First-principles data

OFR2 predicts that Ce2N2Cl5 [Cmmm] (at 3 GPa) (remark: doubtful) has a density of states within about 0.2 eV of the Fermi level of 0.999 states/eV per atom.
PBEsol+DMFT gives Co4 Ge1 Mn2 Sb1 [P4/mmm, No. 123] a largest lasting moment of a d shell in the paramagnet of 3.511 μB and a largest instantaneous moment of a d shell of 3.660 μB.
BEEF-vdW gives Cr1 N5 Ti4 [R-3m, No. 166] (same cell size and shape as Hf$_{4}$CrN$_{5}$) a density of states within about 0.2 eV of the Fermi level of 0.522 states/eV per atom, a spin polarisation near the Fermi level of 1.86 % and a largest spin moment on one atom of 2.760 μB.
DFT (PBEsol) gives double perovskite Ba$_{2}$CuOsO$_{6}$ (ε$_{biax}$ = -1.5% in the (001) plane) a volume of 13.2 Å³/atom.
HSE06 hybrid DFT gives Au2 Ge1 S2 Se2 Sr1 [P2$_{1}$2$_{1}$2, No. 18] (ordering with P21212 symmetry, 54% of pairs unlike) a formation energy of -0.76 eV/atom.
HSE06@PBE predicts that ordered In$_{0.75}$Ga$_{0.25}$P [Amm2, No. 38] (ε$_{biax}$ = +0.75% in the (001) plane) has a calculated smallest direct gap of 1.232 eV. As measured, In0.75Ga0.25P (P63mc) has a band gap of 1.6 eV (nanostructure, 10 K, photoluminescence assigned to band-to-band emission).
EAM (force field) predicts that AlCu7 [P2/m] has a volume of 12.4 Å³/atom.
r2SCAN meta-GGA gives Al1 Ca2 Cu3 Pb4 [P-4m2, No. 115] a volume of 23.4 Å³/atom.
optB88-vdW gives HfTiGe2O8 [Imm2] a calculated band gap of 1.58 eV.
HSE06 hybrid DFT predicts that Ag4 Sn1 [C2/m, No. 12] (ε$_{biax}$ = +2.4% in the (100) plane) has a volume of 18.9 Å³/atom.
LAK gives V4Mo3Ir2 [P-3m1] (at 8 GPa) a density of states within about 0.2 eV of the Fermi level of 0.748 states/eV per atom.
PBEsol+DMFT gives Fe2 Ge2 Y1 [I4/mmm, No. 139] a largest lasting moment of a d shell in the paramagnet of 1.576 μB, a largest instantaneous moment of a d shell of 2.233 μB and a mass enhancement of the quasiparticles of 3.336.
optPBE-vdW gives Mn3 Ta1 Zr2 [P4/mmm, No. 123] (uniaxial [001] strain of +0.8%) (remark: doubtful) a volume of 15.7 Å³/atom.
HSE06 hybrid DFT gives Al1 Lu4 N1 O8 Si1 [P2$_{1}$/c, No. 14] (remark: doubtful) a hole mass (harmonic mean over directions) of 3.748 m_e.
PBEsol+DMFT predicts that Sn2 V1 [P6$_{4}$22, No. 181] has a largest lasting moment of a d shell in the paramagnet of 0.947 μB, a largest instantaneous moment of a d shell of 2.258 μB and a mass enhancement of the quasiparticles of 1.889.
LDA (VWN) predicts that alpha-Ta$_{5}$Si$_{3}$ has a density of states within about 0.4 eV of the Fermi level of 0.520 states/eV per atom.